BEEF-vdW gives Sn2TaSe4Te2 [C2/m] a volume per atom of 30.5 Å³/atom. BEEF-vdW predicts that Cr2W [Fmmm, #69] has a volume per atom of 13.2 Å³/atom. DFT (LDA) gives MgAg2SiS4 [I-42m, #121] (under 2 GPa pressure) a volume per atom of 19.9 Å³/atom. BEEF-vdW predicts that GeAlSbSe [P3m1, #156] has a volume per atom of 30.3 Å³/atom. DFT-HSE06 gives Mg2Zn4Se3S2Te [P1, #1] a volume per atom of 24.0 Å³/atom. PET-OMat-S (machine-learned potential) predicts that IrSi [P4/nmm, #129] has a volume per atom of 14.1 Å³/atom. When IrSi (Pnma) is measured, the volume is 13.99 Å³/atom (diffraction). DFT-PBEsol predicts that ZnCrF6 [R-3] (+2.4% uniaxial strain along [0001]) has a volume per atom of 12.1 Å³/atom. PET-MAD-S 1.6+D3(BJ) (machine-learned potential) predicts that In3AlGaSb5 [Cm, #8] has a volume per atom of 32.0 Å³/atom. DFT-HSE06 gives Ru2CuPtO8 [Immm] a volume per atom of 10.2 Å³/atom. vdW-DF2 gives Ga2TeSe2 [Cm, #8] a volume per atom of 31.3 Å³/atom. Measurements on Ga2TeSe2 (I41md) find a volume of 28.26 Å³/atom (diffraction). PET-MAD-S 1.6 (machine-learned potential) gives B2NP [I-42d] a volume per atom of 8.6 Å³/atom. MACE-MPA-0 (machine-learned potential) predicts that Na2InSbI3Br3 [P1, #1] has a volume per atom of 39.5 Å³/atom. DFT (LDA) predicts that L10 MgIn has a volume per atom of 21.5 Å³/atom. In experiments on it, the volume is 23.03 Å³/atom (diffraction). PET-OMat-S (machine-learned potential) predicts that Ba2LaRuO6 [R-3, #148] (-1% strain applied along the [11-20] axis) (remark: not the ground state) has a volume per atom of 16.0 Å³/atom. Experiment gives unstrained Ba2LaRuO6 (P-1) a volume of 15.59 Å³/atom (diffraction). PET-OMAD-S (machine-learned potential) predicts that alpha-SnS [Pnma, #62] (under 1.5 GPa pressure) (remark: doubtful: it relaxed to a cell whose proportions differ from the given one's by over 8%) has a volume per atom of 22.4 Å³/atom. When SnS (Pnma) at ambient pressure is measured, the volume is 24.19 Å³/atom (diffraction). r2SCAN+rVV10 gives LaNiN2 [P4/mmm, #123] a volume per atom of 13.0 Å³/atom.